According to PBEsol, the (110) surface plane of cubic CsK2Sb (cesium potassium antimonide) (space group Fm-3m) (film thickness 6.0 Å) has an ionization energy of 2.06 eV. In experiments on CsK2Sb (Fm-3m), the ionisation energy is 1.93 eV (film, photoemission spectral response).
According to SOGGA, Ni incorporated on the Ir sublattice in monoclinic AuIrTi (space group C2/m) (substitution level 1/12) has a density of states within about 0.4 eV of the Fermi level of 0.609 states/eV per atom.
According to optPBE-vdW, a (11-20)-oriented rhombohedral AuCoSn6 surface (space group R-3) (film thickness 12.6 Å) (remark: doubtful: it includes the strain energy of another functional's geometry) has a surface energy of 0.69 J/m2.
At the AM05 level, Sc3RhGaAl2Sn2 (space group Amm2) (remark: doubtful: it includes the strain energy of another functional's geometry) shows an energy of formation of -0.70 eV/atom.
According to HSE06, orthorhombic InNi3RuSi7 (space group Cmc2_1) (large pair separation) has a density of states within about 0.4 eV of the Fermi level of 0.209 states/eV per atom.
At the LDA level, a (110)-oriented tetragonal AgCa3Mg2 surface (space group P4/mmm) (film thickness 10.5 Å) (remark: doubtful: it includes the strain energy of another functional's geometry) shows a surface energy of 0.80 J/m2.
At the PBEsol level, Ir incorporated on the Rh sublattice (next to 1 Mn, 5 Rh and 8 Ti) in tetragonal MnRh3Ti4 (space group P4/mmm) (substitution level 1/12) (remark: doubtful: the cells may differ in a second way, such as a distortion that only some of them made, so their differences needn't come from the stated change) shows a density of states within about 0.4 eV of the Fermi level of 0.792 states/eV per atom.
At the PBEsol level, a (110) film of AlCo2NiPt2 (~8 Å thick, outermost Al replaced by Ti) shows a work function of 4.86 eV.